Computed values

crystal; space group; system; theory; remark; bulk modulus B0 [GPa]; experiment
cubic Sc3BSn; Pm-3m, #221; -; PBE; -; 83; -
MnPt; P4/mmm; -; PET-OMat-S (machine-learned potential); not the ground state; 142; -
cubic KCaF3; -; -; PET-OMat-S (machine-learned potential); -; 48; -
orthorhombic Cu5AuSn2; Amm2, #38; -; PET-OMat-S (machine-learned potential); -; 101; -
tetragonal CsLaIrO4; I4mm, #107; -; SevenNet-l3i5 (machine-learned potential); -; 112; -
rhombohedral PbSnBr4; R-3m, #166; -; r2SCAN+rVV10; -; 17; -
Zr3Si3N8; C2; -; MACE-MPA-0 (machine-learned potential); -; 141; -
monoclinic Ta2Cr2CN3; C2/m, #12; -; MACE-MPA-0 (machine-learned potential); -; 195; -
trigonal Pb2SnSe3; P-3m1, #164; -; SevenNet-0 (machine-learned potential); -; 42; -
Mg6Sb3As; R-3m; -; MACE-MPA-0 (machine-learned potential); -; 41; -
tetragonal Al3P2As; I-4m2, #119; -; PBE+D4; -; 83; -
marcasite-type FeSe2; -; -; r²SCAN; -; 125; bulk modulus 114.1 GPa (marcasite type (ferroselite), single crystal, 298 K, third-order Birch-Murnaghan fit, pressure derivative fixed at 4.6, X-ray diffraction under pressure)
Au; -; -; RPBE; -; 122; bulk modulus 167 GPa (fcc, ultrasonic)
rhombohedral KAgTa2O6; R32, #155; -; MACE-MPA-0 (machine-learned potential); doubtful; 186; -
tetragonal HfZn2Al; P4/mmm, #123; in the unit cell of HfZn2Ga; PBEsol; -; 120; -
tetragonal TaMoCo6; P4/mmm, #123; -; EAM (force field); -; 186; -